DFT results

compound  symmetry  system  experiment  theory  remark  result
KSnAs  P6_3mc  -  -  PET-OMat-S (machine-learned potential)  -  ΔEf -0.40 eV/atom
ZrN  P6_3/mmc  +1% strain applied along the [0001] axis  -  TPSS  -  density of states N(E) averaged over approximately EF ± 0.2 eV 0.291 states/eV per atom
PdPtSbAs  P3m1  -  -  DFT (LDA)  doubtful: it includes the strain energy of another functional's geometry  ΔEf -0.34 eV/atom
SiO2  C2221  -1% biaxial strain in the (001) plane  -  DFT (r2SCAN)  -  E(ε) − E(0) 0.929 meV/atom; mean in-plane stress (negative in compression) -0.648 GPa
β-Sn3N4  P6_3/m  initialized in the P63 phase  -  DFT (PBE)  -  volume 17.2 Å3/atom
hcp Co  P63/mmc  -  volume 11.07 Å³/atom (diffraction)  PET-OMat-S (machine-learned potential)  -  volume 10.8 Å3/atom
GeSiO4  Cmmm  at 4 GPa  -  rigid-ion Morse (force field)  -  volume 8.8 Å3/atom
α-PbO  -  -  -  DFT (LDA)  -  hole effective mass mh* harmonically averaged over directions 1.996 m_0